When HfPt7 (Fm-3m) is calculated with PET-OMAD-S (machine-learned potential), the B_0 is 251 GPa.
We ran DFT (PBEsol) on Fe7SnAl4 (No. 164) (on the lattice of Fe7GaAl4) and found that its D(E) averaged from about 0.4 eV below to about 0.4 eV above E_F is 0.835 states/eV per atom, its spin polarisation in the vicinity of the Fermi level is -9.26 % and its highest spin moment of any atom is 2.168 μ_B.
When C3Cl3BrN2S3 (No. 11) is calculated with PBEsol0, the calculated minimum direct band gap is 3.358 eV.
We ran MACE-MPA-0 (machine-learned potential) on ordered Sn0.5Ge0.5Te2 (No. 112) and found that its B_0 is 16 GPa.
We ran r²SCAN-L on CaB2O4 (Cccm) and found that its median optical transition energy E_med is 13.37 eV.
When Ti3VSi2N2 (No. 164) is calculated with DFT (PBEsol), the average volume per atom is 11.7 A^3/atom.
We ran WC on Cd3STe2 (No. 44) (-3% biaxial strain in the (001) plane) and found that its conduction-band effective mass is 0.07 m_e.
When Na2LiFeH6 (P-3m1) (spins up-up-down) is calculated with r2SCAN meta-GGA, the highest spin moment of any atom is 1.113 μ_B and the total energy with respect to the ferromagnetically initialised state is 5.324 meV per Fe atom.
We ran DFT (PBEsol) on scandium antimonide (ScSb) (No. 123) and found that its D(E) averaged from about 0.2 eV below to about 0.2 eV above E_F is 1.239 states/eV per atom and its average Fermi velocity is 2.902 10⁵ m/s.
When Fe3Rh (No. 225) is calculated with HSE06 hybrid DFT, the calculated band-gap energy is 0.00 eV.
When ordered AgCl0.5I0.5 (No. 156) (+0.5% uniaxial strain along [11-20]) is calculated with HSE06 hybrid DFT, the calculated minimum direct band gap is 1.654 eV.
We ran r2SCAN meta-GGA on MgY2Ni4Si3 (No. 115) (+1% biaxial strain in the (110) plane) and found that its lattice constant a is 3.991 Å, its unit-cell edge length c is 9.747 Å, its crystallographic density D_x is 5.577 g/cm3, its nearest-neighbor distance averaged over all atoms is 2.464 Å, its shortest bond length from Mg to its first coordination sphere is 2.437 Å and its first-shell Mg bond distance (max.) is 2.437 Å.
We ran PET-OMAD-S (machine-learned potential) on AgSnSb (F-43m) and found that its elastic constant C11 is 84.35 GPa, its elastic constant C12 is 69.78 GPa and its elastic constant C44 is -4.89 GPa.
We ran DFT (PBEsol) on cubic barium zirconate (No. 221) and found that its average volume per atom is 14.6 A^3/atom. In the lab, BaZrO3 (Pm-3m) shows a volume of 14.73 Å³/atom (diffraction).
We ran DFT (PBEsol) on Ga3AlPSb3 (No. 160) and found that its formation enthalpy is -0.14 eV atom⁻¹.
We ran r2SCAN meta-GGA on TaNbWMo (No. 216) and found that its lattice constant a is 6.446 Å, its crystallographic density D_x is 13.73 g/cm3, its nearest-neighbor distance averaged over all atoms is 2.791 Å, its shortest bond length from Ta to its first coordination sphere is 2.791 Å and its first-shell Ta bond distance (max.) is 2.791 Å. In the lab, TaNbWMo (bcc, Im-3m) shows a density of 13.7 g/cm³.
We ran r2SCAN meta-GGA on ordered YAs0.5Sb0.5 (No. 194) and found that its average volume per atom is 27.5 A^3/atom.
We ran MS2 on PbHfN2 (P4/nmm) and found that its conduction-band effective mass is 0.18 m_e.
When Ti5Ag3 (No. 123) is calculated with PBEsol+SOC, the calculated band-gap energy is 0.00 eV.
We ran r2SCAN meta-GGA on NaFeO6I (No. 149) (at 5 GPa) and found that its magnetization M is 0.22 μB per atom.
When CoCu3Sn4 (No. 123) is calculated with MACE-MPA-0 (machine-learned potential) (remark: doubtful: it relaxed to a cell whose proportions differ from the given one's by over 8%), the average volume per atom is 18.3 A^3/atom.
When ZrCuSi (No. 194) is calculated with SevenNet-0 (machine-learned potential), the average volume per atom is 16.1 A^3/atom.
When cubic perovskite KTO (started as P4mm) is calculated with WC, the B_0 is 202 GPa. Experiment gives KTaO3 (Pm-3m) a bulk modulus of 235 GPa (cubic perovskite, adiabatic).
We ran r2SCAN meta-GGA on InAlWO6 (No. 163) and found that its calculated band-gap energy is 3.02 eV.
We ran HSE06 hybrid DFT on Sn2Te3 (No. 166) (-1.5% biaxial strain in the (0001) plane) and found that its calculated band-gap energy is 0.00 eV.
When Nb2Re2S7Te (Pm) is calculated with vdW-DF3-opt1, the calculated minimum direct band gap is 1.132 eV.
When SnGe3S2Te2 (No. 166) is calculated with MACE-MPA-0 (machine-learned potential), the shear modulus (VRH average) is 25.13 GPa, the VRH-averaged elastic modulus E is 65.34 GPa, the elastic constant C11 is 85.59 GPa, the elastic constant C12 is 38.22 GPa, the elastic constant C13 is 43.43 GPa and the elastic constant C33 is 69.91 GPa.
We ran r2SCAN meta-GGA on Pb5SnZnSe7 (No. 160) and found that its lattice constant a is 4.253 Å, its unit-cell edge length c is 74.60 Å, its crystallographic density D_x is 7.556 g/cm3, its nearest-neighbor distance averaged over all atoms is 2.916 Å, its shortest bond length from Zn to its first coordination sphere is 2.665 Å and its first-shell Zn bond distance (max.) is 2.996 Å.
We ran r2SCAN meta-GGA on Cu2CrSiSe4 (No. 121) and found that its formation enthalpy is -0.41 eV atom⁻¹.
We ran r2SCAN meta-GGA on Cr2InC (No. 160) and found that its crystallographic density D_x is 7.778 g/cm3, its nearest-neighbor distance averaged over all atoms is 2.189 Å, its lattice constant a is 2.936 Å, its unit-cell edge length c is 19.80 Å and its mean distance d_avg of the 12 nearest atoms from the In site is 2.893 Å.
We ran r²SCAN+D3(BJ) on C12H14N4O6Zn (No. 2) (remark: doubtful) and found that its m_h* (harmonic average over directions) is 2.864 m_e.
When Be2GeSiAs4 (Ama2) is calculated with r2SCAN meta-GGA, the average volume per atom is 19.4 A^3/atom.